Calculated properties

Compound & Symmetry & System & Theory & Result & measured \\
\hline
rhombohedral ordered Na0.75Li0.25Cl0.75I0.25 & R3m & +1% (0001) biaxial strain & DFT-PBEsol & lattice parameter along the a axis 4.060 angstrom; unit-cell parameter c 39.32 angstrom; theoretical density 2.744 g/cm³; average nearest-neighbor distance ⟨dNN⟩ 2.817 angstrom; minimum first-shell coordination distance d_min of I 3.104 angstrom; distance from I to its farthest first-shell neighbor 3.104 angstrom & - \\
orthorhombic B4 Cr1 & Immm & +2% (010) biaxial strain & DFT-PBEsol & lattice parameter along the a axis 2.887 angstrom; b-axis lattice constant 4.684 angstrom; unit-cell parameter c 5.576 angstrom; theoretical density 4.195 g/cm³; average nearest-neighbor distance ⟨dNN⟩ 1.831 angstrom; minimum first-shell coordination distance d_min of B 1.759 angstrom & B4 Cr1 (Immm): a = 2.872, b = 4.748, c = 5.486 Å (293 K, diffraction, on the paper's own axes); unstrained B4 Cr1 (Pnnm): density 4.25 g/cm³ (theoretical density) \\
orthorhombic Al2 Sn1 & Immm & +0.8% (010) biaxial strain & DFT-PBE & lattice parameter along the a axis 3.100 angstrom; b-axis lattice constant 3.935 angstrom; unit-cell parameter c 10.32 angstrom; theoretical density 4.556 g/cm³; average nearest-neighbor distance ⟨dNN⟩ 2.924 angstrom; minimum first-shell coordination distance d_min of Al 2.835 angstrom & - \\
CdHgZn3Te5 & Cm & +1% uniaxial strain along [001] & DFT-PBEsol & lattice parameter along the a axis 22.84 angstrom; b-axis lattice constant 4.386 angstrom; unit-cell parameter c 6.321 angstrom; theoretical density 6.261 g/cm³; average nearest-neighbor distance ⟨dNN⟩ 2.667 angstrom; minimum first-shell coordination distance d_min of Hg 2.806 angstrom & - \\
zabuyelite (Li2CO3) & C2/c & - & DFT-PBEsol & lattice parameter along the a axis 8.353 angstrom; b-axis lattice constant 4.990 angstrom; unit-cell parameter c 6.138 angstrom; theoretical density 2.108 g/cm³; average nearest-neighbor distance ⟨dNN⟩ 1.492 angstrom; cell angle beta (conventional cell) 114.5 degrees & a = 8.361, b = 4.977, c = 6.196 Å (298 K, neutron powder diffraction, on the paper's own axes), density 2.11 g/cm³ (monoclinic, 298 K) \\
rhombohedral Br3 Cs2 I3 Zr1 & R3m & +3% (0001) biaxial strain & DFT-r2SCAN & lattice parameter along the a axis 8.408 angstrom; unit-cell parameter c 19.34 angstrom; theoretical density 4.112 g/cm³; average nearest-neighbor distance ⟨dNN⟩ 3.022 angstrom; minimum first-shell coordination distance d_min of I 2.901 angstrom; distance from I to its farthest first-shell neighbor 2.901 angstrom & - \\
monoclinic Co1 Cu2 Ni3 Sn2 & Pm & +0.8% (010) biaxial strain & DFT-PBEsol & lattice parameter along the a axis 4.644 angstrom; b-axis lattice constant 4.193 angstrom; unit-cell parameter c 5.290 angstrom; theoretical density 9.665 g/cm³; average nearest-neighbor distance ⟨dNN⟩ 2.557 angstrom; minimum first-shell coordination distance d_min of Sn 2.615 angstrom & - \\
Nb2MoRu9 & P4/mmm & -4.5% biaxial strain in the (110) plane & DFT-r2SCAN & lattice parameter along the a axis 3.848 angstrom; unit-cell parameter c 11.09 angstrom; theoretical density 12.10 g/cm³; average nearest-neighbor distance ⟨dNN⟩ 2.604 angstrom; minimum first-shell coordination distance d_min of Mo 2.604 angstrom; distance from Mo to its farthest first-shell neighbor 2.833 angstrom & - \\
hexagonal B6 Mo2 Ta1 & P6/mmm & - & DFT-PBEsol & lattice parameter along the a axis 3.057 angstrom; unit-cell parameter c 9.752 angstrom; theoretical density 9.207 g/cm³; average nearest-neighbor distance ⟨dNN⟩ 1.975 angstrom; minimum first-shell coordination distance d_min of B 1.765 angstrom; distance from B to its farthest first-shell neighbor 1.765 angstrom & - \\
TaRuRhCo & Pmmm & - & DFT-PBEsol & lattice parameter along the a axis 3.738 angstrom; b-axis lattice constant 3.770 angstrom; unit-cell parameter c 3.811 angstrom; theoretical density 13.72 g/cm³; average nearest-neighbor distance ⟨dNN⟩ 2.655 angstrom; minimum first-shell coordination distance d_min of Ta 2.655 angstrom & - \\
trigonal ordered CuIn0.5Ga0.5O2 & P-3m1 & - & DFT-PBE & lattice parameter along the a axis 3.190 angstrom; unit-cell parameter c 11.68 angstrom; theoretical density 6.064 g/cm³; average nearest-neighbor distance ⟨dNN⟩ 1.927 angstrom; minimum first-shell coordination distance d_min of O 1.861 angstrom; distance from O to its farthest first-shell neighbor 2.078 angstrom & - \\
rhombohedral C1 Ga2 O1 & R3m & - & DFT-PBE & lattice parameter along the a axis 3.328 angstrom; unit-cell parameter c 16.02 angstrom; theoretical density 5.428 g/cm³; average nearest-neighbor distance ⟨dNN⟩ 1.986 angstrom & - \\
LaZn2 & Imma & - & DFT-PBEsol & lattice parameter along the a axis 4.614 angstrom; b-axis lattice constant 7.548 angstrom; unit-cell parameter c 7.270 angstrom; theoretical density 7.074 g/cm³; average nearest-neighbor distance ⟨dNN⟩ 2.756 angstrom & a = 4.677, b = 7.615, c = 7.749 Å (diffraction, on the paper's own axes) \\
tetragonal Bi2 Ga1 Tl1 & P4/mmm & - & DFT-PBE & lattice parameter along the a axis 4.835 angstrom; unit-cell parameter c 5.071 angstrom; theoretical density 9.693 g/cm³; average nearest-neighbor distance ⟨dNN⟩ 3.419 angstrom; minimum first-shell coordination distance d_min of Tl 3.419 angstrom; distance from Tl to its farthest first-shell neighbor 3.503 angstrom & - \\
monoclinic Ga1 In1 O3 & Cm & - & DFT-PBEsol & lattice parameter along the a axis 12.20 angstrom; b-axis lattice constant 3.177 angstrom; unit-cell parameter c 6.423 angstrom; theoretical density 6.458 g/cm³; average nearest-neighbor distance ⟨dNN⟩ 1.954 angstrom; cell angle beta (conventional cell) 106.1 degrees & - \\
tetragonal F1 Li1 Ni5 O5 & P4/mmm & - & PBE+U & lattice parameter along the a axis 2.962 angstrom; unit-cell parameter c 12.67 angstrom & - \\
trigonal Mo1 Se1 Te1 & P3m1 & +0.75% (0001) biaxial strain & PBE+D3(BJ) & lattice parameter along the a axis 3.410 angstrom; unit-cell parameter c 26.34 angstrom; theoretical density 7.573 g/cm³; average nearest-neighbor distance ⟨dNN⟩ 2.616 angstrom; minimum first-shell coordination distance d_min of Mo 2.546 angstrom; distance from Mo to its farthest first-shell neighbor 2.712 angstrom & - \\
RbAgO & I4/mmm & -1% biaxial strain in the (001) plane & DFT-r2SCAN & lattice parameter along the a axis 9.936 angstrom; unit-cell parameter c 5.838 angstrom; theoretical density 4.825 g/cm³; average nearest-neighbor distance ⟨dNN⟩ 2.295 angstrom; minimum first-shell coordination distance d_min of O 2.046 angstrom; distance from O to its farthest first-shell neighbor 2.046 angstrom & unstrained RbAgO (I4/mmm): a = 10.025, c = 5.67 Å (diffraction) \\
tetragonal Al2 Co2 Ti1 & I4/mmm & +2% (001) biaxial strain & DFT-PBE & lattice parameter along the a axis 2.846 angstrom; unit-cell parameter c 16.70 angstrom; theoretical density 5.394 g/cm³; average nearest-neighbor distance ⟨dNN⟩ 2.542 angstrom; minimum first-shell coordination distance d_min of Co 2.437 angstrom; distance from Co to its farthest first-shell neighbor 2.853 angstrom & - \\
rhombohedral Bi1 Ge1 S4 Sb1 & R3m & -1% (0001) biaxial strain & rev-vdW-DF2 & lattice parameter along the a axis 3.873 angstrom; unit-cell parameter c 38.13 angstrom; theoretical density 5.347 g/cm³; average nearest-neighbor distance ⟨dNN⟩ 2.684 angstrom; minimum first-shell coordination distance d_min of Bi 2.745 angstrom; distance from Bi to its farthest first-shell neighbor 2.922 angstrom & - \\
2H-CuGaO2 & P63/mmc & +3% (0001) biaxial strain & DFT-PBE & lattice parameter along the a axis 3.112 angstrom; unit-cell parameter c 11.43 angstrom; theoretical density 5.726 g/cm³; average nearest-neighbor distance ⟨dNN⟩ 1.914 angstrom; minimum first-shell coordination distance d_min of O 1.868 angstrom; distance from O to its farthest first-shell neighbor 2.051 angstrom & unstrained CuGaO2 (R-3m): density 6.034 g/cm³ (X-ray) \\
orthorhombic ordered In0.75Ga0.25Te0.5Se0.5 & F222 & +1.5% (010) biaxial strain & DFT-PBE & lattice parameter along the a axis 7.160 angstrom; b-axis lattice constant 11.58 angstrom; unit-cell parameter c 11.98 angstrom; theoretical density 5.532 g/cm³; average nearest-neighbor distance ⟨dNN⟩ 2.919 angstrom; minimum first-shell coordination distance d_min of In 2.657 angstrom & - \\
rhombohedral Ga1 P1 & R-3m & pressure: 8 GPa & DFT (LDA) & lattice parameter along the a axis 3.695 angstrom; unit-cell parameter c 18.46 angstrom; theoretical density 4.598 g/cm³; average nearest-neighbor distance ⟨dNN⟩ 2.220 angstrom; minimum first-shell coordination distance d_min of Ga 2.287 angstrom; distance from Ga to its farthest first-shell neighbor 2.350 angstrom & Ga1 P1 (F-43m) at ambient pressure: density 4.13 g/cm³ (theoretical density) \\
Mo4SSe7 & P3m1 & - & PBE+D3(BJ) & lattice parameter along the a axis 3.261 angstrom; unit-cell parameter c 25.29 angstrom; theoretical density 6.906 g/cm³; average nearest-neighbor distance ⟨dNN⟩ 2.507 angstrom & - \\